Calculations on Cs2SnH5F [I4mm] with r2SCAN yield a volume of 20.2 Å3/atom.
With SevenNet-0 (machine-learned potential), we obtain for cubic NaAu3HfTe4 [P-43m] a volume of 32.4 Å3/atom.
With vdW-DF2, we obtain for monoclinic As2Te3 [C2/m] a volume of 33.5 Å3/atom.
With PET-OMat-S (machine-learned potential), we obtain for MgYNi4 [F-43m] (-1% uniaxial strain along [110]) a volume of 14.1 Å3/atom.
With CHGNet 0.3.0 (machine-learned potential), we obtain for rhombohedral BaCrFeP2O8 [R3] a volume of 13.1 Å3/atom.
With PBEsol, we obtain for TiRh4Al5 [P4/mmm] (-2.25% biaxial strain in the (001) plane) a volume of 13.5 Å3/atom.
Calculations on tetragonal Mg2HfTiIr2Zn2 [P-4m2] with rev-vdW-DF2 yield a volume of 15.9 Å3/atom.
Calculations on triclinic C12H12N2Se2 [P-1] with PET-MAD-S 1.6+D3(BJ) (machine-learned potential) yield a volume of 10.7 Å3/atom.
With r2SCAN, we obtain for trigonal Ga3In2SbN3As3 [P31m] a volume of 19.3 Å3/atom.
With PET-MAD-S 1.6 (machine-learned potential), we obtain for Bi2InS4I [C2/m] a volume of 27.2 Å3/atom.
With r2SCAN+rVV10, we obtain for monoclinic FrAgSnCl2F4 [C2] (biaxial ε_∥ = -0.8%, (001) plane) a volume of 24.7 Å3/atom.
With HSE06, we obtain for La2S2HF [P-6m2] a volume of 18.8 Å3/atom.
With r2SCAN, we obtain for tetragonal Ag2CuNTe4 [P-421m] a volume of 25.6 Å3/atom.
Calculations on monoclinic RhCo2Ni8 [C2/m] (biaxial ε_∥ = -0.8%, (010) plane) with PBEsol yield a volume of 10.6 Å3/atom.
With MACE-MPA-0 (machine-learned potential), we obtain for TaMoCo4Al2 [P4/mmm] (-1.5% biaxial strain in the (001) plane) a volume of 12.8 Å3/atom.
With r2SCAN, we obtain for rhombohedral Sc4PdAu2Ga [R-3m] a volume of 18.9 Å3/atom.
Calculations on YSeH [P-6m2] with PBEsol yield a volume of 16.0 Å3/atom.
Calculations on Cd2MoWO8 [I-4] with PBEsol yield a volume of 12.4 Å3/atom.
Calculations on zinc-blende BeS [F-43m] (-2% biaxial strain in the (001) plane) with r2SCAN yield a volume of 14.1 Å3/atom.
Calculations on cubic CaTiO3 [Pm-3m] with LDA yield a volume of 11.1 Å3/atom. When CaTiO3 (Pnma) is measured, the volume is 11.17 Å³/atom (diffraction).
Calculations on HfPtSe4 [P1] (Cm order with 67% unlike pairs) with rev-vdW-DF2 yield a volume of 23.4 Å3/atom.
With bond-order (force field), we obtain for rhombohedral Cd7Se3Te4 [R3m] a volume of 31.1 Å3/atom.
With vdW-DF, we obtain for orthorhombic NiFe3O6 [Cmmm] (remark: not the ground state; doubtful: the cell isn't fully relaxed) a volume of 10.0 Å3/atom.
With PBEsol, we obtain for TaPt6Pb [P4/mmm] a volume of 16.2 Å3/atom.